DFT results

r²SCAN gives rock-salt TiO a bulk modulus of 187 GPa. r²SCAN gives Mn6Ni16Si7 G-phase a bulk modulus of 180 GPa. r2SCAN+rVV10 gives Pd1 Se1 Y2 [Cmcm] a bulk modulus of 88 GPa. r²SCAN predicts that YPt2In [P63/mmc] has a bulk modulus of 135 GPa. r²SCAN predicts that alpha-Mg3Bi2 [P-3m1] has a bulk modulus of 41 GPa. Measurements on it find a bulk modulus of 37 GPa (trigonal CaAl2Si2-type, 300 K, equation of state fit to powder XRD). r2SCAN+rVV10 gives Sb1 Te1 Y1 [P4/nmm] a bulk modulus of 67 GPa. r²SCAN gives Au2 In1 Lu2 [P4/mbm] a bulk modulus of 98 GPa. r²SCAN predicts that As2 O6 Pd1 [P-31m] has a bulk modulus of 167 GPa. r²SCAN predicts that Mn13Ge2 [P-1] has a bulk modulus of 80 GPa. r2SCAN+D4 gives GeSe [Cmcm] a bulk modulus of 26 GPa. As measured, GeSe (Pnma) has a bulk modulus of 37.9 GPa. r²SCAN predicts that Hf6 N1 O1 [R-3] has a bulk modulus of 159 GPa. r2SCAN+rVV10 predicts that Sr3Pd3Sn [Cmcm] has a bulk modulus of 54 GPa. r²SCAN gives Al3 Cr1 [Pm-3m] a bulk modulus of 107 GPa. r2SCAN+rVV10 gives NaCl-type BaSe a bulk modulus of 41 GPa. Experimentally, it has a bulk modulus of 36 GPa (rock-salt). r2SCAN+rVV10 predicts that KYCu2P2 [P-3m1] has a bulk modulus of 66 GPa. r²SCAN predicts that Ni4 P2 U1 [P4_2/mnm] has a bulk modulus of 187 GPa.